DFT results

Formula & Space group & System & Theory & Remark & Result & experiment \\
\hline
TaFe2 & Fd-3m & - & revPBE & - & D(E) averaged from about 0.2 eV below to about 0.2 eV above E$_{F}$ 1.156 states/eV per atom; spin polarization around the Fermi energy -38.11 %; maximum local spin moment 1.621 μB & - \\
TaWSSe$_{3}$ & P3m1 & (0001) plane strained biaxially by +2.25%, remaining dimensions unchanged & PBE+D3(BJ) & - & D(E) averaged from about 0.2 eV below to about 0.2 eV above E$_{F}$ 0.434 states/eV per atom; E(ε) − E(0) 13.70 meV/atom; mean biaxial stress (tension positive) 4.920 GPa & - \\
TaNb$_{2}$CN$_{2}$ & P3m1 & +0.5% equibiaxial strain in (0001) & PBEsol & - & D(E) averaged from about 0.2 eV below to about 0.2 eV above E$_{F}$ 0.402 states/eV per atom; E(ε) − E(0) 1.162 meV/atom; mean biaxial stress (tension positive) 3.642 GPa & - \\
NaCl-type lanthanum antimonide & - & +1.5% equibiaxial strain in (001) & r²SCAN & doubtful & D(E) averaged from about 0.2 eV below to about 0.2 eV above E$_{F}$ 0.063 states/eV per atom & - \\
PtNi$_{3}$Al$_{4}$ & R3 & - & r2SCAN+rVV10 & doubtful & D(E) averaged from about 0.2 eV below to about 0.2 eV above E$_{F}$ 0.238 states/eV per atom & - \\
Ga4Sn3Ge & I-42m & - & PBEsol & doubtful & D(E) averaged from about 0.2 eV below to about 0.2 eV above E$_{F}$ 0.441 states/eV per atom & - \\
LaNiSnH2 & P63/mmc & -1.5% uniaxial strain along [0001] & r²SCAN & - & D(E) averaged from about 0.2 eV below to about 0.2 eV above E$_{F}$ 0.320 states/eV per atom; E(ε) − E(0) 0.822 meV/atom; uniaxial stress (tension positive) -1.410 GPa & - \\
CuPt-ordered Ga$_{2}$AsSb & - & pressure: 3 GPa & PBEsol & - & D(E) averaged from about 0.2 eV below to about 0.2 eV above E$_{F}$ 0.021 states/eV per atom & - \\
NiAs-type PtSn & - & -3% [11$\bar{2}$0] uniaxial strain, lateral dimensions fixed & PBEsol & - & D(E) averaged from about 0.2 eV below to about 0.2 eV above E$_{F}$ 0.354 states/eV per atom; average Fermi velocity 9.844 10⁵ m/s; E(ε) − E(0) 10.72 meV/atom; uniaxial stress (tension positive) -5.880 GPa & - \\
HfZrC$_{2}$ & R$\bar{3}$m & - & optB88-vdW & - & D(E) averaged from about 0.2 eV below to about 0.2 eV above E$_{F}$ 0.145 states/eV per atom & - \\
RuTiCN & P6$_{3}$mc & pressure: 4 GPa & WC & - & D(E) averaged from about 0.2 eV below to about 0.2 eV above E$_{F}$ 0.445 states/eV per atom & - \\
Li$_{2}$AuGa & F$\bar{4}$3m & - & PBE & - & D(E) averaged from about 0.2 eV below to about 0.2 eV above E$_{F}$ 0.304 states/eV per atom; average Fermi velocity 10.19 10⁵ m/s; ħω_p (directional average) 7.487 eV; bulk resistivity × MFP, directional mean 9.259 10⁻¹⁶ Ω m² & - \\
gamma′-AlNi$_{3}$ & - & - & PBE & - & D(E) averaged from about 0.2 eV below to about 0.2 eV above E$_{F}$ 0.961 states/eV per atom; spin polarization around the Fermi energy -34.27 %; maximum local spin moment 0.218 μB & ordered moment 0.075 μB (cubic Cu3Au type (L1_2), for Ni, magnetisation) \\
Pt$_{2}$ZnSn & F$\bar{4}$3m & pressure: 8 GPa & rev-vdW-DF2 & - & D(E) averaged from about 0.2 eV below to about 0.2 eV above E$_{F}$ 0.496 states/eV per atom; average Fermi velocity 6.877 10⁵ m/s & - \\
Mn$_{2}$FeO$_{6}$ & - & ultrathin sheet & r²SCAN & not the ground state & D(E) averaged from about 0.2 eV below to about 0.2 eV above E$_{F}$ 0.589 states/eV per atom; spin polarization around the Fermi energy 92.73 %; maximum local spin moment 3.509 μB & - \\
NaCl-type scandium monocarbide & - & - & PBEsol & - & D(E) averaged from about 0.2 eV below to about 0.2 eV above E$_{F}$ 0.683 states/eV per atom; average Fermi velocity 5.823 10⁵ m/s & - \\
Co$_{2}$NiCu & Imm2 & +3.6% [100]/[010] shear strain & vdW-DF-cx & - & D(E) averaged from about 0.2 eV below to about 0.2 eV above E$_{F}$ 1.100 states/eV per atom; average Fermi velocity 2.526 10⁵ m/s; spin polarization around the Fermi energy -70.35 %; maximum local spin moment 1.576 μB & - \\
GeSiCSn & R3m & +1% strain applied along the [0001] axis & PBEsol & - & D(E) averaged from about 0.2 eV below to about 0.2 eV above E$_{F}$ 0.058 states/eV per atom; E(ε) − E(0) 1.152 meV/atom; uniaxial stress (tension positive) 2.054 GPa & - \\
manganese germanium nitride (MnGeN$_{2}$) & P3m1 & - & LAK & not the ground state & D(E) averaged from about 0.2 eV below to about 0.2 eV above E$_{F}$ 0.343 states/eV per atom; average Fermi velocity 2.813 10⁵ m/s; spin polarization around the Fermi energy -34.33 %; maximum local spin moment 4.032 μB & MnGeN2 (Pna21): ordered moment 3.5 μB (for Mn, 298 K) \\
niobium dioxide (NbO$_{2}$) & - & ultrathin sheet, +0.8% uniaxial strain along the shortest lattice vector & r²SCAN & doubtful: the cells may differ in a second way, such as a distortion that only some of them made, so their differences needn't come from the stated change & D(E) averaged from about 0.2 eV below to about 0.2 eV above E$_{F}$ 0.619 states/eV per atom; E(ε) − E(0) -1.371 meV/atom; uniaxial membrane stress (negative in compression) 0.634 N/m & - \\
HfWSi$_{4}$ & F222 & - & PBE & - & D(E) averaged from about 0.2 eV below to about 0.2 eV above E$_{F}$ 0.263 states/eV per atom & - \\
La$_{2}$AuSn$_{3}$Si$_{3}$ & Amm2 & pressure: 1 GPa & PBEsol & - & D(E) averaged from about 0.2 eV below to about 0.2 eV above E$_{F}$ 0.300 states/eV per atom & - \\
PbHgSe$_{2}$ & P$\bar{6}$m2 & - & r²SCAN & - & D(E) averaged from about 0.2 eV below to about 0.2 eV above E$_{F}$ 0.133 states/eV per atom & - \\
Ag$_{2}$PdSn & P4/nmm & keeping the Ag$_{2}$NiSn lattice & PBE & - & D(E) averaged from about 0.2 eV below to about 0.2 eV above E$_{F}$ 0.339 states/eV per atom & - \\
L10 AuAg & P4/mmm & +3% strain applied along the [100] axis & PBE+D3(BJ) & - & D(E) averaged from about 0.2 eV below to about 0.2 eV above E$_{F}$ 0.267 states/eV per atom; average Fermi velocity 12.84 10⁵ m/s; E(ε) − E(0) 3.706 meV/atom; uniaxial stress (tension positive) 2.138 GPa & - \\
IrAgCdSn & P2$_{1}$ & +1.6% equibiaxial strain in (100) & PBE & - & D(E) averaged from about 0.2 eV below to about 0.2 eV above E$_{F}$ 0.243 states/eV per atom; E(ε) − E(0) 3.412 meV/atom; mean biaxial stress (tension positive) 1.840 GPa & - \\
Zr$_{2}$TiC & P6$_{3}$/mmc & - & PBE & - & D(E) averaged from about 0.2 eV below to about 0.2 eV above E$_{F}$ 0.620 states/eV per atom & - \\
Ta3NbC4 & Cmmm & +3% biaxial strain in the (001) plane & PBE & - & D(E) averaged from about 0.2 eV below to about 0.2 eV above E$_{F}$ 0.342 states/eV per atom & - \\
MoGe & P2$_{1}$3 & +2% equibiaxial strain in (001) & r²SCAN & - & D(E) averaged from about 0.2 eV below to about 0.2 eV above E$_{F}$ 0.730 states/eV per atom & - \\
L10 MnGa & P4/mmm & +0.5% equibiaxial strain in (001) & LAK & - & D(E) averaged from about 0.2 eV below to about 0.2 eV above E$_{F}$ 0.556 states/eV per atom; average Fermi velocity 5.023 10⁵ m/s; spin polarization around the Fermi energy -9.95 %; maximum local spin moment 3.047 μB & - \\
IrPt$_{2}$NiSi$_{2}$ & R$\bar{3}$m & pressure: 8 GPa & revPBE & - & D(E) averaged from about 0.2 eV below to about 0.2 eV above E$_{F}$ 0.655 states/eV per atom & - \\
TaWN$_{2}$ & Pmm2 & - & LDA & - & D(E) averaged from about 0.2 eV below to about 0.2 eV above E$_{F}$ 0.399 states/eV per atom; average Fermi velocity 5.060 10⁵ m/s & - \\